Calculated properties

Calculations on YC (space group Cmcm) (with the lattice vectors of YB) with MACE-MPA-0 (machine-learned potential) (remark: without LO-TO splitting) yield a maximum zone-center phonon frequency (no LO-TO splitting) of 586 1/cm. With PET-OMat-S+D3(BJ) (machine-learned potential), we obtain for CaCsSb (space group P4/nmm) (remark: without LO-TO splitting) a maximum zone-center phonon frequency (no LO-TO splitting) of 195 1/cm. Calculations on Nb2TaN5 (space group Cmc2_1) with r²SCAN yield a V/N of 12.8 Å³/atom. With PET-MAD-S 1.6 (machine-learned potential), we obtain for CsSnCl2Br (space group Cm) a bulk modulus B of 13 GPa. Calculations on CuCdCsSe2 (space group Cmme) with r²SCAN yield a V/N of 30.0 Å³/atom. Calculations on Al2In4NAs5 (space group Pm) with r2SCAN+SOC (remark: doubtful: it includes the strain energy of another functional's geometry) yield a formation energy of -0.33 eV per atom. Calculations on SO2 (space group P1) (at 0.5 GPa) with r2SCAN+D3(BJ)-ATM yield a V/N of 17.1 Å³/atom. In the lab, SO2 (Aea2) at ambient pressure shows a volume of 18.45 Å³/atom (143 K, diffraction). With rVV10, we obtain for GaOF (space group R3m) (at 6 GPa) a V/N of 10.8 Å³/atom. With r²SCAN, we obtain for Ta2NbPd6Al3 (space group Cmmm) a D_calc of 10.78 g/cm^3, an average nearest-neighbour interatomic distance of 2.658 Å, a lattice parameter a of 4.092 Å, a unit cell dimension b of 12.29 Å, a lattice parameter c of 7.196 Å and an average bond length from Nb to its 12 closest atoms of 2.875 Å. Calculations on Ru3FeCo4 (space group Im-3m) with SCAN+rVV10 yield a magnetic moment of 1.90 μ_B/atom. With GGA-PBEsol, we obtain for Al2S3 (space group R-3) (remark: without LO-TO splitting) a maximum zone-center phonon frequency (no LO-TO splitting) of 453 1/cm. With HSE12s, we obtain for Zn2Si (space group Fm-3m) (biaxial ε_∥ = +1%, (001) plane) a density of states within about 0.2 eV of the Fermi energy of 0.168 states/eV per atom, a mean carrier speed at the Fermi energy of 10.10 10⁵ m/s, a strain energy of 1.428 meV per atom and a mean in-plane stress σ_∥ (positive = tensile) of 1.159 GPa.